Calculated properties

compound	symmetry	case	method	remark	calculated bandgap energy [eV]	experiment
zinc-blende boron phosphide	F-43m	-	B3LYP	-	2.70	band gap = 2.1 eV (zincblende, 300 K)
ordered PbZr0.5Ti0.5O3	P4mm	-	LAK	-	2.29	-
LuNbO4	P-4m2	at 4 GPa	PBEsol	-	1.32	-
cristobalite-type boron phosphate	-	-1.6% biaxial strain in the (001) plane	PBEsol	-	7.35	-
ordered Ge0.3Si0.7	Imm2	-	GLLB-SC	-	0.80	Ge0.3Si0.7 (alloy, amorphous): optical gap = 1.5 eV (film, hydrogenated (a-Si1-xGex:H))
C15 NaAu2	-	at 10 GPa	PBE	-	0.00	-
Pt1 S4 Zr1	P2/m	-1% uniaxial strain along [010]	PBE+D3(BJ)	-	0.62	-
ordered CdW0.5Mo0.5O4	P2	-	HSE06	-	3.90	-
La2 O6 Sc1 Y1	P3m1	-	PBEsol	-	3.53	-
NdLa	R-3m	-	PBE	-	0.00	-
Mg3CuO4	Pm-3m	+1% biaxial strain in the (001) plane	LAK	-	0.00	-
reidite (zirconium orthosilicate)	-	+1% biaxial strain in the (001) plane, other dimensions held	WC	-	3.94	unstrained ZrSiO4 (I41/amd): band gap = 7.1 eV (estimate from synchrotron-excited luminescence spectra)
CoO (cobalt monoxide)	R3m	-2% biaxial strain in the (0001) plane	PBE+U	-	0.87	-
AgI	Fm-3m	-	GFN1-xTB (tight binding)	-	1.70	AgI (P63mc): band gap = 2.8 eV
Si4 Ti3 V1	Pmmm	-1.5% biaxial strain in the (010) plane	PBE	-	0.00	-
PbSe (lead(II) selenide)	Cmcm	-	LDA (VWN)	-	0.71	PbSe (phase not stated): band gap = 0.27 eV (bulk)
Au6 Cs4 S5	P31m	+1.5% uniaxial strain along [0001]	r2SCAN	-	2.57	-
Li2 Nb1 O6 Sb1	Amm2	-	HSE06	-	3.01	-
ordered Hg0.5Zn0.5Se	P3m1	-2.4% uniaxial strain along [1-100]	rSCAN	doubtful: the gap is so narrow that the bands may be crossed or inverted	0.14	-
HfS2 (hafnium disulphide)	-	nanosheet, +1.5% biaxial strain in its plane	HSE06@PBE	-	2.47	-
C1 Hf1 N5 Nb5	P4mm	-	r2SCAN	-	0.00	-
Ag3 As1 Se3	R3c	+1.5% biaxial strain in the (0001) plane	PBEsol	-	0.54	-
C1 N2 Nb2 Ti1	P3m1	+2.4% uniaxial strain along [11-20]	AM05	-	0.00	-
Na2Ba2H3F3	P-4m2	-	HSE06@PBE	-	4.55	-